[DFT (r2SCAN)] zinc-blende InAs in F-43m: elastic stiffness c11 = 81.08 GPa, elastic stiffness c12 = 43.86 GPa, elastic stiffness c44 = 37.12 GPa; vs expt.: C11 83.29 GPa (zinc blende, 300 K), C12 45.3 GPa, C44 39.59 GPa (single crystal, 293 K)
[PET-MAD-S 1.6 (machine-learned potential)] SrLa2In in Fm-3m, No. 225: elastic stiffness c11 = 32.29 GPa, elastic stiffness c12 = 36.08 GPa, elastic stiffness c44 = 21.79 GPa, max. Γ phonon freq. (computed cell) = 113.6 cm-1
[LDA+U] NaAgTiWO6 in R3, No. 146: elastic stiffness c11 = 301.8 GPa, elastic stiffness c12 = 144.7 GPa, elastic stiffness c13 = 131.1 GPa, elastic stiffness c33 = 275.1 GPa, elastic stiffness c44 = -22.22 GPa, max. Γ phonon freq. (computed cell) = 923.0 cm-1
[PET-OMAD-S (machine-learned potential)] bcc K: elastic stiffness c11 = 1.21 GPa, elastic stiffness c12 = 6.14 GPa, elastic stiffness c44 = 3.10 GPa; vs expt.: C11 3.7 GPa (300 K), C12 3.1 GPa (cubic, single crystal, 298 K, adiabatic), C44 1.88 GPa (bcc, single crystal, 295 K, adiabatic)
[SevenNet-0 (machine-learned potential)] PbCdSSe in R3m, No. 160: elastic stiffness c11 = 34.10 GPa, elastic stiffness c12 = 34.36 GPa, elastic stiffness c13 = -7.06 GPa, elastic stiffness c33 = 24.81 GPa, elastic stiffness c44 = 3.03 GPa
[MACE-MPA-0 (machine-learned potential)] SbCrO3 in R32, No. 155: elastic stiffness c11 = 190.7 GPa, elastic stiffness c12 = 162.6 GPa, elastic stiffness c13 = 115.0 GPa, elastic stiffness c33 = 140.7 GPa, elastic stiffness c44 = 16.35 GPa, max. Γ phonon freq. (computed cell) = 468.4 cm-1
[SevenNet-l3i5 (machine-learned potential)] KAgBr2 in P-3m1, No. 164: elastic stiffness c11 = 30.19 GPa, elastic stiffness c12 = 20.19 GPa, elastic stiffness c13 = 17.14 GPa, elastic stiffness c33 = 39.46 GPa, elastic stiffness c44 = -1.76 GPa
[DFT (PBEsol)] NaTlGeF6 in F-43m, No. 216: elastic stiffness c11 = 60.94 GPa, elastic stiffness c12 = 23.58 GPa
[DFT (LDA)] Cs3OCl in P63/mmc, No. 194: elastic stiffness c11 = 42.09 GPa, elastic stiffness c12 = 17.14 GPa, elastic stiffness c13 = 10.23 GPa, elastic stiffness c33 = 36.90 GPa, elastic stiffness c44 = -5.62 GPa, max. Γ phonon freq. (computed cell) = 368.0 cm-1
[PET-OMat-S+D3(BJ) (machine-learned potential)] Na3AsS4 in P-421c: elastic stiffness c11 = 48.04 GPa, elastic stiffness c12 = 7.04 GPa, elastic stiffness c13 = 9.49 GPa, elastic stiffness c33 = 39.95 GPa, elastic stiffness c44 = -14.70 GPa, max. Γ phonon freq. (computed cell) = 412.0 cm-1
[MACE-MPA-0 (machine-learned potential)] KRb2AgCr2O8 in P-3m1, No. 164: elastic stiffness c11 = 34.06 GPa, elastic stiffness c12 = 29.49 GPa, elastic stiffness c13 = 14.27 GPa, elastic stiffness c33 = 63.58 GPa, elastic stiffness c44 = 2.77 GPa, max. Γ phonon freq. (computed cell) = 946.4 cm-1
[PET-MAD-S 1.6 (machine-learned potential)] NaBaGa3P4 in P-43m, No. 215: elastic stiffness c11 = 63.07 GPa, elastic stiffness c12 = 37.93 GPa, elastic stiffness c44 = -30.06 GPa, max. Γ phonon freq. (computed cell) = 436.9 cm-1
[DFT (PBE)] LaLuO3 in P3m1, No. 156 (remark: doubtful: the cell is unstable against strain in DFT): elastic stiffness c11 = 205.4 GPa, elastic stiffness c12 = 141.2 GPa, elastic stiffness c13 = 77.25 GPa, elastic stiffness c33 = 141.6 GPa, elastic stiffness c44 = 62.25 GPa
[SevenNet-0 (machine-learned potential)] IrPt2Ni5Si4 in P3m1, No. 156: elastic stiffness c11 = 215.2 GPa, elastic stiffness c12 = 292.6 GPa, elastic stiffness c13 = 164.9 GPa, elastic stiffness c33 = 157.0 GPa, elastic stiffness c44 = 10.91 GPa
[DFT (PBEsol)] KSnO3 in P4mm, No. 99: elastic stiffness c11 = 111.5 GPa, elastic stiffness c12 = 65.68 GPa, elastic stiffness c13 = 33.80 GPa, elastic stiffness c33 = 48.00 GPa, elastic stiffness c44 = 21.81 GPa
[DFT (PBE)] Ge: elastic stiffness c11 = 103.6 GPa, elastic stiffness c12 = 38.23 GPa, elastic stiffness c44 = 51.06 GPa; vs expt.: C11 129 GPa (diamond), C12 48.2 GPa (diamond, 298 K), C44 67 GPa (cubic, single crystal, 298 K, adiabatic)
[PET-OMAD-S (machine-learned potential)] face-centered tetragonal In: elastic stiffness c11 = 36.82 GPa, elastic stiffness c12 = 44.69 GPa, elastic stiffness c13 = 38.23 GPa, elastic stiffness c33 = 40.39 GPa, elastic stiffness c44 = 10.74 GPa; vs expt.: C11 45.35 GPa (bct, single crystal, 300 K), C12 40 GPa (single crystal), C13 41.5 GPa (body-centered tetragonal, single crystal, 298 K, adiabatic), C33 44.4 GPa (single crystal, 293 K), C44 6.46 GPa (single crystal)
[DFT (PBEsol)] NbFeCoSi in F-43m, No. 216: elastic stiffness c11 = 313.6 GPa, elastic stiffness c12 = 200.0 GPa, elastic stiffness c44 = 98.14 GPa, Poisson's ratio (Voigt–Reuss–Hill average) = 0.351, polycrystalline longitudinal sound velocity = 6.555 km/s, polycrystalline transverse sound velocity = 3.143 km/s
[DFT (r2SCAN)] SnO2 in P3121, No. 152: elastic stiffness c11 = 17.05 GPa, elastic stiffness c12 = 13.40 GPa, elastic stiffness c13 = 8.14 GPa, elastic stiffness c33 = 46.05 GPa, elastic stiffness c44 = 2.02 GPa
[SevenNet-0 (machine-learned potential)] NiAgIn4 in I422, No. 97: elastic stiffness c11 = 65.12 GPa, elastic stiffness c12 = 56.83 GPa, elastic stiffness c13 = 50.49 GPa, elastic stiffness c33 = 70.14 GPa, elastic stiffness c44 = -1.50 GPa
[MACE-MPA-0 (machine-learned potential)] TiPd2Zn in P4/mmm, No. 123: elastic stiffness c11 = 148.1 GPa, elastic stiffness c12 = 156.5 GPa, elastic stiffness c13 = 106.8 GPa, elastic stiffness c33 = 215.3 GPa, elastic stiffness c44 = 56.25 GPa
[EAM (force field)] TaWCo6 in P-6m2, No. 187: elastic stiffness c11 = 127.9 GPa, elastic stiffness c12 = 388.1 GPa, elastic stiffness c13 = 144.2 GPa, elastic stiffness c33 = 355.1 GPa, elastic stiffness c44 = 47.17 GPa
[r2SCAN+rVV10] GeO in P4/nmm, No. 129: elastic stiffness c11 = 134.8 GPa, elastic stiffness c12 = 144.7 GPa, elastic stiffness c13 = 9.00 GPa, elastic stiffness c33 = 54.64 GPa, elastic stiffness c44 = 45.73 GPa